formula; space group; lab value; functional; remark; formation energy [eV/atom]
CoFePt₂; R3m, No. 160; -; GGA-PBEsol; -; 0.0
Ga₄O₈Si; C2/m, No. 12; -; RPBE; doubtful: it includes the strain energy of another functional's geometry; -1.7
V2CSi; R-3m; -; GGA-PBE; -; -0.5
CGe₃Si₄; Amm2, No. 38; -; revPBE; doubtful: it includes the strain energy of another functional's geometry; 0.3
S₃SeVW; P3m1, No. 156; -; GGA-PBE; doubtful: it includes the strain energy of another functional's geometry; -0.8
B₃NSb₂; P3m1, No. 156; -; GGA-PBE; -; 0.8
B27 SiTi; -; formation enthalpy -39.2 kcal/mol (orthorhombic); SCAN; doubtful: it includes the strain energy of another functional's geometry; -0.8
GaInN₆Sc₄; Pm, No. 6; -; r²SCAN; -; -1.4
CNTaZr; R3m, No. 160; -; PET-OMAD-S (machine-learned potential); -; -1.3
ordered Ca₀.₅Sr₀.₅O₂; I422, No. 97; -; GGA-PBE; -; -1.8
ZrMoO5; I4mm; -; LAK; doubtful: it includes the strain energy of another functional's geometry; -2.7
Ba₂HfO₆Zr; P4/mmm, No. 123; -; MACE-MPA-0 (machine-learned potential); -; -3.5
Ag₃Rb₅; P3m1, No. 156; -; GGA-PBE; -; 0.1
1T-HfSe2; P-3m1; -; optB88-vdW; -; -1.4
CaHf₂S₆W₂; P4/mmm, No. 123; -; PET-OMAD-S (machine-learned potential); -; -1.0
HfN₄Nb₃; Imm2, No. 44; -; GGA-PBEsol; -; -1.5
MoPtSi; F-43m; -; GGA-PBEsol; -; 0.1
Ag₂KS₄Sb; I4̄2m, No. 121; -; GGA-PBE; -; -0.4
ordered PtGe₀.₁₂₅Si₀.₈₇₅; Pm, No. 6; -; GGA-PBEsol; -; -0.7
β-N₄Si₃; -; formation enthalpy -828 kJ/mol (powder, 298.15 K, fluorine combustion calorimetry); GGA-PBE; -; -1.1
ordered Mg₀.₅Zn₀.₅Cl₂; P4̄m2, No. 115; -; LAK; doubtful: it includes the strain energy of another functional's geometry; -1.8
Ba₂O₆SrTe; R3̄, No. 148; -; GGA-PBEsol; -; -2.5
CdHgZn2Te4; I-4; -; GGA-PBEsol; -; -0.3
AgAuNi₂; P2/m, No. 10; -; GGA-PBEsol; -; 0.2